Computed values

S4 Se3 Te1 Zn8 (Pmm2), neutral zinc vacancy (V_{Zn}) (site 5 of 5), 32 atoms per supercell / DFT-r2SCAN / theoretical widest gap near the Fermi level: 1.864 eV / theoretical gap between filled and empty levels: 0.000 eV
Ba1 O3 Ti1 (C2221) / AM05 (remark: doubtful: it includes the strain energy of another functional's geometry) / formation energy: -3.09 eV/atom; vs expt.: Ba1 O3 Ti1 (P4mm): formation enthalpy = -1659.8 kJ/mol (298 K)
Ge2 Sb1 Se3 (P-1), neutral germanium vacancy (V_{Ge}) (3-fold site), 36-atom supercell, referenced to the pure elements / r²SCAN+rVV10 / formation energy: 0.96 eV
Al3 Ta5 (Fmmm), neutral tantalum vacancy (V_{Ta}) (11-fold site), supercell size: 32 atoms, chemical potential limit: Al-rich / DFT-HSE06 (remark: doubtful: it includes the strain energy of another functional's geometry) / formation energy: 2.83 eV
O2 Pd1 Rb2 (Immm), (010) slab, thickness t = 6.1 Å / DFT-PBEsol / electron affinity: 0.84 eV
C2 P1 Se1 Sn4 (Amm2) / DFT-PBEsol / lattice constant a: 12.66 Å / lattice constant b: 3.614 Å / lattice constant c: 6.250 Å / density: 7.068 g/cm³ / mean distance to the nearest neighbour: 2.525 Å / mean distance from P to its 6 nearest neighbours: 2.710 Å
Se2 Ti3 (I4/mmm) / mBEEF (remark: doubtful: it includes the strain energy of another functional's geometry) / formation energy: -0.93 eV/atom
Al7 As1 Ga1 P7 (Cm), neutral lithium interstitial (Li_{i}), 32-atom supercell, referenced to the pure elements / DFT-HSE06 (remark: doubtful: it includes the strain energy of another functional's geometry) / formation energy: 0.60 eV
Heusler TiCo2Al (Fm-3m) / DFT-r2SCAN / density of states within about 0.4 eV of the Fermi level: 0.350 states/eV per atom / spin polarisation near the Fermi level: 85.14 % / largest spin moment on one atom: 0.807 μB; vs expt.: ordered moment = 0.35 μB (for Co)
Se4 Sn1 Zr1 (P21/m) / r²SCAN+rVV10 (remark: doubtful: it includes the strain energy of another functional's geometry) / formation energy: -0.99 eV/atom
Mg2YCu2Ge2 (R-3m), Si substituting for Ge, 1 in 14 / DFT-HSE06 / density of states within about 0.4 eV of the Fermi level: 0.165 states/eV per atom
As5 Ga6 In1 P2 (Cm), neutral arsenic-on-gallium antisite defect (As_{Ga}) (site 1 of 6), 28 atoms per supercell / DFT-HSE06 / theoretical gap between filled and empty levels: 0.497 eV
Pd2 Si2 Sr1 (I4/mmm), (100) slab, thickness t = 4.3 Å / DFT-HSE06 / work function: 3.48 eV
MgY4Zn2Al (R-3m) / DFT-HSE06 / density of states within about 0.4 eV of the Fermi level: 0.642 states/eV per atom
Ca1 Ga3 Rh1 (I4mm), (100) slab, thickness t = 10.5 Å / optB88-vdW / density of states within about 0.2 eV of the Fermi level: 0.521 states/eV per atom
Bi1 Na2 Rb1 (Pmmn), (010) slab, thickness t = 10.8 Å / r²SCAN+rVV10 / surface energy: 0.34 J/m2